DFT results

compound  space group  system  theory  remark  calculated band-gap energy [eV]  experiment
CoFe$_3$La$_2$As$_2$N$_2$  Cm, No. 8  -  PBEsol+DMFT  -  0.00  -
ordered Cd$_{0.6}$Zn$_{0.4}$Se$_{0.4}$Te$_{0.6}$(100)  Imm2, No. 44  6.5 Å thin film  HSE06  -  2.08  -
EuH2  Pnma  (001) surface, 10.4 Å film  PBEsol  doubtful: the gap is so narrow that the bands may be crossed or inverted  0.07  bulk EuH2 (Pnma): band gap = 1.85 eV (optical absorption)
YMg$_2$As$_2$  -  thin film exposing the (11$\bar{2}$0) face, ≈11-Å-thick layer with the outermost Mg substituted by Cd, indices in the ordered crystal's lattice basis  HSE06  -  0.00  -